Simulation summary

Crystal; Space group; lab value; Theory; Remark; Result
K2P3; Fmmm; -; LAK; -; theoretical minimum direct gap minus fundamental gap with the LAK functional 0.00 eV
cubic Rb2KCrF6; -; volume = 17.14 Å³/atom (diffraction); r²SCAN+U; -; cell volume per atom 17.1 A^3/atom
tetragonal InPS4; I-4, tetragonal; -; r²SCAN+rVV10; -; net magnetic moment μ 0.00 μB per atom
ScIr2Si2; I4/mmm; -; r²SCAN; -; compression modulus 201 GPa
hexagonal NbNiP; P-62m, hexagonal; -; r²SCAN; -; cell volume per atom 12.9 A^3/atom
orthorhombic Rb4Ni3RhO8; Amm2, orthorhombic; -; r²SCAN; -; cell volume per atom 19.8 A^3/atom
monoclinic K3VO(CO3)(O2)2; Cm, monoclinic; -; r²SCAN; the crystal is unstable; ΔE for O2 release -0.67 eV per molecule
tetragonal Cu2InGaS4; I-4, tetragonal; -; r²SCAN; -; net magnetic moment μ 0.00 μB per atom